Task: estimate the rev-vdW-DF2 result for N in P6$_{3}$/mmc, no. 194.
Answer: optical reflectance for 589 nm light 2.922 %, refractive index n (λ = 589 nm) 1.412, optical constant k at λ = 589 nm 0.000, refractive index n (λ = 193 nm) 1.590 and optical constant k at λ = 193 nm 0.000
Experimentally, N2 (solid) has a refractive index of 1.22 (4 K).

Q: What does DFT-r2SCAN give for LuKO$_{2}$ in R-3m, no. 166 (remark: doubtful: the cell is unstable against strain in DFT)?
A: The second-order elastic constant C$_{11}$ is 164.5 GPa, the second-order elastic constant C$_{12}$ is 41.18 GPa, the second-order elastic constant C$_{13}$ is 24.27 GPa, the second-order elastic constant C$_{33}$ is 259.9 GPa and the second-order elastic constant C$_{44}$ is -27.96 GPa.

Q: What does r2SCAN+rVV10 give for PbZn$_{7}$O$_{8}$ in P3m1, no. 156?
A: The directional harmonic mean hole mass ⟨1/m$_{h}$*⟩⁻¹ is 2.588 m0.

Task: estimate the DFT-HSE06 result for Cr$_{2}$FeN in P6$_{3}$/mmc, no. 194.
Answer: calculated energy band gap 0.00 eV

Q: What does rMS-RPBEl give for Ti3Co4Ag in P3m1 (remark: doubtful: it includes the strain energy of another functional's geometry)?
A: The formation enthalpy is 0.18 eV per atom.

Task: estimate the DFT-PBEsol result for VCuZn$_{2}$ in P4/mmm, no. 123 (remark: not the ground state).
Answer: second-order elastic constant C$_{12}$ 107.6 GPa, second-order elastic constant C$_{13}$ 111.4 GPa, second-order elastic constant C$_{33}$ 162.0 GPa, second-order elastic constant C$_{44}$ 103.4 GPa, highest spin magnetic moment among all atomic sites 0.874 μB and Poisson's ratio (Voigt–Reuss–Hill average) 0.297

Q: What does DFT-r2SCAN give for Cd$_{3}$SnHgSe$_{5}$ in R3m, no. 160?
A: The V/N is 24.0 Å³/atom.

Task: estimate the DFT-PBEsol result for Zr$_{5}$MnRh$_{4}$ in P4/mmm, no. 123.
Answer: incompressibility 179 GPa

Q: What does r2SCAN+rVV10 give for SnReS$_{4}$ in C2/m, no. 12?
A: The net magnetization is 0.44 μB per atom.

Task: estimate the DFT-r2SCAN result for Mg2ZnCoF8 in P-1 (+3.38% shear strain between [100] and [001]).
Answer: net magnetization 0.25 μB per atom

Q: What does rigid-ion Morse (force field) give for high-pressure clinoenstatite (MgSiO$_{3}$) (+1% biaxial strain in the (100) plane)?
A: The V/N is 11.2 Å³/atom.
Measurements on unstrained MgSiO3 (Pbca) find a volume of 10.43 Å³/atom (diffraction).

Q: What does DFT-PBEsol give for InGa$_{2}$AlSb$_{4}$ in Aem2, no. 39?
A: The V/N is 30.2 Å³/atom.